Calculated properties

| compound | space group | system | theory | remark | result | expt. |
|---|---|---|---|---|---|---|
| La-Ni-In compound La2Ni2In | P4/mbm | sheared by +4.5% between the [110] and [001] axes | r²SCAN | - | density of states within about 0.2 eV of the Fermi level 0.665 states/eV per atom; energy relative to the unstrained cell 5.272 meV/atom; shear stress 1.659 GPa | - |
| cubic PbZrO3 | Pm-3m | - | PBE | - | formation energy -2.47 eV/atom | - |
| Sn2Ge3Te5 | C2/m | - | r²SCAN | - | calculated band gap 0.00 eV | - |
| Zr-Mn-Au compound ZrMnAu | C2/m | (010) plane strained biaxially by -3% | PBEsol | - | volume 17.0 Å³/atom | - |
| CuAu-ordered AlGaAs2 | - | (001) plane strained biaxially by -1% | PBE | doubtful | static dielectric constant 14.0 | - |
| gallium aluminum nitride GaAl3N4 | P-4m2 | - | CHGNet 0.3.0 (machine-learned potential) | - | lowest optical phonon at the zone centre (negative if imaginary) 154.9 cm⁻¹ | - |
| ScB6N7 | Fmm2 | at the lattice parameters of AlB6N7 | LDA | - | electron effective mass 0.69 m_e | - |
| α-quartz silica | P3221 | - | PBE | - | lowest optical phonon at the zone centre (negative if imaginary) 112.5 cm⁻¹; mean electronic relative permittivity 2.418; long-wavelength refractive index (mean over directions) 1.555; birefringence (extraordinary less ordinary index) 0.009 | electronic permittivity = 2.4 (α-quartz), refractive index = 1.553 (quartz, at 589.3 nm, 293 K), size of the birefringence = 0.009 (quartz, amethyst quartz) |
| SnSi3O8 | Immm | - | LDA+U | - | volume 8.8 Å³/atom | - |
| AlBN2 | P3m1 | -3% biaxial strain in the (0001) plane | HSE06@PBE | - | calculated band gap 4.39 eV | - |
| bismuth ruthenium oxide BiRuO3 | R3c | - | MACE-MPA-0 (machine-learned potential) | - | volume 12.8 Å³/atom | - |
| indium monotelluride | - | ultrathin sheet, -1% equibiaxial in-plane strain | PW91 | - | electron affinity 3.95 eV | - |
| 2H-WSSe | - | sheared by +3% between the [1-100] and [11-20] axes | PBE+D3(BJ) | - | lowest optical phonon at the zone centre (negative if imaginary) 27.74 cm⁻¹; mean electronic relative permittivity 12.48; long-wavelength refractive index (mean over directions) 3.533 | - |
| Sb2Se2Te | - | ultrathin sheet, uniaxial ΔL/L0 = +2.25% along the in-plane direction orthogonal to a shortest lattice vector | r2SCAN+D4 | - | electron affinity 4.82 eV | - |
| Ag3AsSe3 | R3c | - | PBEsol | - | hole mass (harmonic mean over directions) 0.343 m_e | - |
| hcp magnesium | - | - | rev-vdW-DF2 | - | volume 22.6 Å³/atom | volume = 23.79 Å³/atom (diffraction) |